Computed values

Task: estimate the rev-vdW-DF2 result for rhombohedral CrSiTe3 (R-3, no. 148).
Answer: net moment 0.60 μB per atom
In the lab, it shows a saturation moment per atom of 0.6 μB (layered van der Waals honeycomb, single crystal, 2 K, isothermal magnetization).

Task: estimate the TPSS result for the Cu_i^× defect in tetragonal Cu4RbS3 (P4/mmm, no. 123) (32-atom cell) (remark: doubtful).
Answer: density of states within about 0.4 eV of the Fermi level 0.341 states/eV per atom

Task: estimate the WC result for a L12 PtFe3(1 1 1) slab (8.5 Å film) (remark: doubtful).
Answer: density of states within about 0.2 eV of the Fermi level 1.209 states/eV per atom

Q: What does LDA give for a L10 CuAu(1 1 0) slab (4.0 Å film) (remark: doubtful: it includes the strain energy of another functional's geometry)?
A: The surface energy is 1.62 J/m².

Task: estimate the PBE+D3 result for InGa3N4 (P-43m).
Answer: energy of formation -0.50 eV per atom

Q: What does LDA give for trigonal Al6PAs5 (P3m1, no. 156)?
A: The lattice constant a is 3.962 Å and the lattice constant c is 19.40 Å.

Q: What does BLYP give for the (11-20) surface of Cd2HgS2Se (P3m1) (6.4 Å film)?
A: The electron affinity is 3.80 eV.

Q: What does r2SCAN give for monoclinic TiHfO4 (C2/m, no. 12)?
A: The shortest distance between two atoms is 1.814 Å.

Q: What does r2SCAN give for the Ta_Mo defect in tetragonal MoZnSr2O6 (1 in 4)?
A: The substitution energy is -1.38 eV.

Q: What does r2SCAN give for a neutral Ta-on-Mo antisite (8-fold site) in Ta3WMo2 (Amm2) (24-atom cell)?
A: The mean outward shift of the defect site's first shell of neighbours is 0.032 Å and the largest shift of a host atom is 0.049 Å.

Q: What does r2SCAN give for C substituting for N (site 2 of 4) in HfZr5N6 (P2/m) (1 in 12)?
A: The substitution energy is 1.35 eV.

Q: What does HSE06@PBE give for NaSi (C2/c)?
A: The computed widest gap near the Fermi level is 1.744 eV and the computed gap between filled and empty levels is 1.744 eV.